Task: estimate the GW (G0W0 from PBE) result for diamond cubic Si.
Answer: calculated minimum direct energy gap 3.167 eV
As measured, it has a smallest direct gap of 3.4 eV (298 K, at Γ).

Task: estimate the WC result for ordered Ga₀.₇₅Al₀.₂₅N (P3m1).
Answer: calculated minimum direct energy gap 2.317 eV
In the lab, Ga0.75Al0.25N (alloy, P63mc) shows a band gap of 3.95 eV (film, 106 nm, 300 K, spectroscopic ellipsometry).

Q: What does PBE0@PBE give for HfO₂ (P4₂/nmc)?
A: The calculated minimum direct energy gap is 7.300 eV.
In the lab, HfO2 (phase not stated) shows a smallest direct gap of 5.9 eV.

Q: What does DFT (PBE) give for MgZnO2 (R-3m)?
A: The calculated minimum direct energy gap is 2.458 eV.
As measured, MgZnO2 (alloy, P63mc) has a band gap of 4.5 eV (film).

Q: What does PBE0@PBE give for K₂Te (Fm3̄m) (ε_biax = +0.5% in the (110) plane)?
A: The calculated minimum direct energy gap is 3.550 eV.

Task: estimate the DFT (PBEsol) result for AlBN₂ (P3m1) (+4.5% (0001) biaxial strain, out-of-plane dimension fixed).
Answer: calculated minimum direct energy gap 4.175 eV

Task: estimate the DFT (PBEsol) result for ordered Sc₀.₇₅Al₀.₂₅N (P2₁/m) (ε_biax = -1.2% in the (001) plane) (remark: doubtful: the gap is so narrow that the bands may be crossed or inverted).
Answer: calculated minimum direct energy gap 0.087 eV

Task: estimate the HSE06@PBE result for MgZn₂Te₃ (P3m1) (ε_biax = +0.8% in the (112̄0) plane).
Answer: calculated minimum direct energy gap 2.032 eV